Computed values

With PET-OMat-S (machine-learned potential), we obtain for the barium strontium manganese oxide BaSrMn2O6 (space group P-6m2) (remark: not the ground state; without LO-TO splitting) a highest zone-center phonon frequency of 652 cm-1. With DFT-PBEsol, we obtain for BaSrTi2O6 (BST50) (space group Amm2) (biaxially strained by +2.4% in the (001) plane) (remark: without LO-TO splitting) a highest zone-center phonon frequency of 649 cm-1. Calculations on Cs2Au2I3Cl3 (space group Fmm2) with PET-OMAD-S+D3(BJ) (machine-learned potential) (remark: without LO-TO splitting) yield a highest zone-center phonon frequency of 333 cm-1. With DFT-PBEsol, we obtain for NaCO2 (space group P21/c) (+1% uniaxial strain along [010], other dimensions held) (remark: without LO-TO splitting) a highest zone-center phonon frequency of 1640 cm-1. In the lab, unstrained NaCO2 (P21/c) shows a highest zone-centre phonon of 1643 cm⁻¹ (Raman microprobe).